Simulation summary

Task: estimate the revTPSS result for ordered Sn0.5Si0.5O2 in P321.
Answer: CBM effective mass 0.51 m0

Q: What does PBEsol give for Ge3Ta5 in I4/mcm (-0.75% biaxial strain in the (001) plane)?
A: The atomic volume is 16.3 A^3/atom.

Q: What does rSCAN give for a two-dimensional structure of O2Pt (+1.6% biaxial strain in its plane)?
A: The computed smallest valence-to-conduction band gap at the same k-point is 2.509 eV.

Q: What does LDA+U give for Cu4O8SiSn in I-4?
A: The computed band gap is 0.61 eV.

Q: What does revTPSS give for Al2BaO6Zr in I-42m?
A: The formation energy from the elements is -2.99 eV per atom.

Task: estimate the PBEsol result for ordered GaAs0.2Sb0.8 in I-4m2.
Answer: atomic volume 27.9 A^3/atom

Q: What does PBEsol give for wurtzite CdSe in P63mc?
A: The atomic volume is 28.0 A^3/atom.
When it is measured, the volume is 28.05 Å³/atom (diffraction).

Q: What does PBEsol give for AsIn3PSb in P3m1 (remark: without LO-TO splitting)?
A: The ω_max(Γ) is 298 cm^-1.

Q: What does PET-OMat-S (machine-learned potential) give for Bi2Te3 in R-3m (remark: doubtful: it includes the strain energy of another functional's geometry)?
A: The formation energy from the elements is -0.21 eV per atom.
Measurements on it find a formation enthalpy of -77.4 kJ/mol, or -0.16 eV/atom (298 K).

Task: estimate the PBEsol result for InGaNAs in P3m1 (+1.2% uniaxial strain along [1-100]).
Answer: computed band gap 0.00 eV

Q: What does PBE give for La2PbTiO6 in R-3 (+3.6% biaxial strain in the (0001) plane)?
A: The strain energy per atom is 30.34 meV atom⁻¹ and the ⟨σ∥⟩ (tension positive) is 8.446 GPa.

Task: estimate the rev-vdW-DF2 result for cubic BiK3 (+2% uniaxial strain along [110], other dimensions held) (remark: without LO-TO splitting).
Answer: ω_max(Γ) 110 cm^-1

Q: What does GW (G0W0@PBEsol) give for ordered MoS1.25Se0.75 in Pm (Pm order with 25% unlike pairs)?
A: The computed band gap is 0.96 eV.

Task: estimate the PBE result for Cu3O4V in I-42m (at 4 GPa).
Answer: atomic volume 11.6 A^3/atom

Q: What does GFN1-xTB (tight binding) give for AlGaInP3 in Imm2?
A: The Voigt–Reuss–Hill shear modulus is 33.39 GPa, the modulus of elasticity (Hill average) is 86.73 GPa, the νH is 0.299, the hardness (Vickers, empirical estimate) is 5.041 GPa, the longitudinal sound velocity vl (polycrystalline) is 5.654 km s⁻¹ and the S-wave velocity of the polycrystalline material is 3.028 km s⁻¹.

Q: What does r2SCAN give for CuLiS in P63/mmc (+2% biaxial strain in the (0001) plane) (remark: doubtful)?
A: The mean clamped-ion dielectric constant is 7.236 and the static refractive index n(0) averaged over directions is 2.690.

Q: What does PBE+U give for As2Fe4O9 in P21/c?
A: The formation energy from the elements is -1.67 eV per atom.

Task: estimate the PBE result for B4Ir2Mo in Immm.
Answer: ρ 12.83 g/cm3, avg. NN distance rNN 2.025 angstrom, length of lattice vector a 3.225 angstrom, b 3.283 angstrom, lattice parameter c 12.80 angstrom and ⟨d⟩ from the Ir site to its 7 NNs 2.284 angstrom

Q: What does PBEsol give for O2Zr in P42/nmc (-1.6% uniaxial strain along [100])?
A: The atomic volume is 11.0 A^3/atom.
In experiments on unstrained O2Zr (P42/nmc), the volume is 11.13 Å³/atom (diffraction).

Task: estimate the PBE result for O6Pb2SnTi in R3m.
Answer: mh* (harmonic average over directions) 0.870 m0 and relative energy vs. the P4/mmm polymorph -24.22 meV atom⁻¹

Task: estimate the PET-OMAD-S (machine-learned potential) result for AlGa2N4Sc in P-42m (+1% biaxial strain in the (001) plane).
Answer: atomic volume 11.9 A^3/atom

Q: What does PET-OMat-S (machine-learned potential) give for MoN6Nb3Ti2 in Cm?
A: The atomic volume is 10.4 A^3/atom.

Task: estimate the PET-MAD-S 1.6 (machine-learned potential) result for C4PdPtRb4 in P-3m1 (-1.5% biaxial strain in the (0001) plane).
Answer: atomic volume 25.2 A^3/atom

Task: estimate the MACE-MPA-0 (machine-learned potential) result for Li4PCl in R-3m (+2% biaxial strain in the (0001) plane, other dimensions held).
Answer: strain energy per atom 4.218 meV atom⁻¹ and ⟨σ∥⟩ (tension positive) 1.688 GPa